Simulation summary

Compound	Space group	System	Functional	Remark	Result	expt.
cubic perovskite BaNbO3	Pm-3m	at 3 GPa	vdW-DF3-opt2	-	atomic volume 13.6 Å3/atom	BaNbO3 (Pm-3m) at ambient pressure: volume = 13.18 Å³/atom (diffraction)
Co4Cu3	I4/mmm	on the lattice of Co4Pt3	PBEsol	-	transverse elastic wave velocity in the polycrystal 2.465 km s⁻¹; Debye temperature Θ_D from the average sound velocity 350.4 K	-
Co4Al3Ni3	P3m1	-	PET-OMat-S (machine-learned potential)	-	atomic volume 11.9 Å3/atom	-
Au3Ca2In2Pd	P3m1	-	PBEsol	-	near-Fermi-level density of states (DOS, window half-width ≈ 0.2 eV) 0.474 states/eV per atom	-
PdSi2Zr2	Immm	at 3 GPa	PBEsol	-	atomic volume 16.4 Å3/atom	-
MgGeN2 (magnesium germanium nitride)	R-3m	-	r2SCAN	-	bulk modulus B 209 GPa	-
Sr3NiNb2O9 (strontium nickel niobate)	P-3m1	-	PBEsol	-	ΔE_f -2.76 eV/atom	-
KAlSnPbO6	R3	-	LDA	-	CBM effective mass 0.26 m_0	-
Fe4Mn4Pt	I4/mmm	-	PBEsol+DMFT	-	calculated band gap E_g 0.00 eV	-
Co3W	Pm-3n	no spin	r2SCAN	-	near-Fermi-level density of states (DOS, window half-width ≈ 0.2 eV) 2.147 states/eV per atom; ΔE vs. the FM-initialized calculation 253.6 meV per Co atom	-
Co2NiTi	P4/mmm	at 7.5 GPa	PBEsol+DMFT	-	largest screened d-shell local moment in the paramagnetic phase 0.329 Bohr magnetons; max. d-shell μ_inst 1.615 Bohr magnetons; quasiparticle mass renormalization 1.591	-
I3Ni3Sb	Pm	on the lattice of Zn3SbI3	PBEsol	-	near-Fermi-level density of states (DOS, window half-width ≈ 0.2 eV) 1.352 states/eV per atom; spin polarization around the Fermi energy -14.95 %; largest local spin magnetic moment μ_spin 0.483 Bohr magnetons	-
Sr3Bi2	R-3c	-	HSE06	-	calculated smallest valence-to-conduction band gap at the same k-point 1.010 eV	-
CrF6Pt	P-1	-	r2SCAN	-	ΔE_f -2.18 eV/atom	-
Ta2W2Ru	I4/mmm	-	PET-OMat-S (machine-learned potential)	-	ΔE_f -0.22 eV/atom	-
MgPb4SeTe4	I4/mmm	on the lattice of Pb4CdSeTe4	HSE06	-	photon energy at which the absorption coefficient reaches 10 μm⁻¹ 1.677 eV; reflectance R at λ = 589 nm 56.77 %; 589 nm refractive index 6.009; k at 589 nm 2.544; 193 nm refractive index 1.331; k at 193 nm 1.404	-
B1 yttrium nitride	-	-	r2SCAN	-	atomic volume 14.7 Å3/atom	volume = 14.65 Å³/atom (diffraction)
CHfSiW	R3m	-	SOGGA11	-	ΔE_f -0.46 eV/atom	-
Al3As8Ga2Sc3	Cmm2	-	r2SCAN	-	ΔE_f -0.71 eV/atom	-
In2O5Si	Pnma	-	SCAN0	-	calculated band gap E_g 5.01 eV	-
H4IInNa2O4	P4/nmm	-	PBEsol	-	CBM effective mass 0.37 m_0	-
As2Bi3SbY6	C2/m	-	vdW-DF2	-	near-Fermi-level density of states (DOS, window half-width ≈ 0.4 eV) 0.158 states/eV per atom	-
As2Ga3InSb2	R3m	at 8 GPa	HSE06	-	atomic volume 24.4 Å3/atom	-
Sb2Se2Te	R-3m	+2% uniaxial strain along [0001], other dimensions held	r2SCAN+D4	-	strain energy per atom 0.979 meV per atom; tension-positive uniaxial stress 0.571 GPa	-
MnO3Pb2	P-3m1	-	r2SCAN	-	ΔE_f -1.23 eV/atom	-
Ca2CdSe4Zn	Amm2	-	SevenNet-0 (machine-learned potential)	-	relative energy vs. I-42m ordering 8.121 meV per atom	-
NbO6ScSr2	P4/mcc	-	vdW-DF2	doubtful: it includes the strain energy of another functional's geometry	relative energy vs. I4/m ordering 19.59 meV per atom	-
Pt3AgAu	Cm	R3m order	PET-MAD-S 1.6 (machine-learned potential)	-	atomic volume 16.1 Å3/atom	-
TeZr2	P63/mmc	on the lattice of Ti2Te	HSE06	-	C33 372.7 GPa; C44 109.3 GPa; ν (Hill average) 0.358; aggregate compressional wave velocity V_P 5.802 km s⁻¹; transverse elastic wave velocity in the polycrystal 2.732 km s⁻¹; Debye temperature Θ_D from the average sound velocity 339.0 K	-
SrTaO3	I4/mcm	+0.5% uniaxial strain along [110]	r2SCAN	-	a-axis lattice constant 5.711 angstrom; c-axis length 8.080 angstrom; crystallographic density D_x 7.979 g/cm3; mean nearest-neighbour (NN) spacing 2.168 angstrom; minimum first-shell distance around O 2.019 angstrom; largest O–ligand distance in the first coordination shell 2.030 angstrom	-
Al3Co4Ge	P4/mmm	at 10 GPa	HSE06	-	near-Fermi-level density of states (DOS, window half-width ≈ 0.2 eV) 0.129 states/eV per atom; spin polarization around the Fermi energy 13.39 %; largest local spin magnetic moment μ_spin 1.003 Bohr magnetons	-
Cu4MoPt5	P4/mmm	-1% biaxial strain in the (001) plane	r2SCAN	-	near-Fermi-level density of states (DOS, window half-width ≈ 0.2 eV) 0.689 states/eV per atom; strain energy per atom 2.159 meV per atom; mean in-plane stress (negative in compression) -2.526 GPa	-